Simulation summary

crystal, symmetry, functional, cell parameter a [angstrom], expt.
L12 YPd3, Pm-3m, DFT-PBEsol, 4.057, a = 4.061 Å (diffraction)